Cu2O (copper(I) oxide) (space group Pn-3m) / HSEsol / calculated energy gap 2.05 eV; vs experiment: band gap = 2.17 eV (cuprite)
HfWNb2O8 (space group Cmm2), using the HfWTi2O8 cell parameters / PBEsol+U / calculated energy gap 0.00 eV
ordered Ge0.5Si0.5C (space group P3m1), P3m1-ordered, unlike-pair fraction 25% / DFT (PBEsol) / calculated energy gap 1.58 eV
Li2ScVRh4 (space group R-3m) / DFT (PBE) / calculated energy gap 0.00 eV